Simulation summary

HfSn3O8 in Cm, In substituting for Sn (site 1 of 3), 1 in 9 | r²SCAN50 (remark: doubtful: the cell isn't fully relaxed) | calculated widest band gap in the vicinity of the Fermi level 6.349 eV | calculated electronic gap between occupied and empty levels 6.349 eV | total spin moment per cell 1 μB | largest local magnetic moment (spin contribution) 0.873 μB
DyCuAs2 in P4/nmm | LDA+U | average volume per atom 17.4 Å³/atom [lab value: volume 18.57 Å³/atom (295 K, diffraction)]
Ag4CuIn in Cm, monoclinic, neutral indium vacancy (12-fold site), relative to the pure elements, supercell of 36 atoms | SevenNet-l3i5 (machine-learned potential) | energy of formation 0.44 eV
WZnAl2 in I-4m2, (100) surface, 9.2 Å film | HSEsol | work function φ 4.26 eV
Co2Ga2Ge in P-3m1, trigonal, tin replacing gallium, on 1 of 12 sublattice sites | r²SCAN | cell length a 3.968 Å | c-axis lattice parameter 4.949 Å | mean dopant-site bond length (CN = 11) 2.739 Å | volumetric strain based on volume per atom 1.604 %
ScAlCl6 in R3, rhombohedral | r²SCAN+D3(BJ) | maximum zone-centre vibrational frequency of the computational cell 400.8 cm⁻¹ | excess enthalpy over a mechanical mixture of R-3 ScCl3 and R-3 AlCl3 11.11 meV/atom
BaCaAg2Zn2 in P-3m1, (11-20) surface, 7.0 Å film | GGA-PBEsol | work function φ 3.18 eV
CrB-type YGe (110), 7.9-Å-thick slab | mBEEF | work function φ 2.40 eV
Cd2ZnSeTe2 in Cmc21, (010) surface, 7.6 Å film | sX-LDA | calculated lowest direct band-gap energy E_dir 2.001 eV
UReB3 in P6_3/mmc, hexagonal, lanthanum replacing uranium, on 1 of 6 sublattice sites | r²SCAN+SOC | energy of substitution 1.85 eV
AgCuSb in P4/nmm | GGA-PBEsol | C33 161.8 GPa | C44 14.47 GPa | ν (Hill average) 0.392 | polycrystalline P-wave velocity 3.741 km/s | aggregate shear-wave velocity V_S 1.574 km/s | Debye temperature from elastic constants 201.4 K
Ga4BAs3Sb2 in R3m, (11-20) surface, 8.0 Å film | HISS | ionization energy 5.31 eV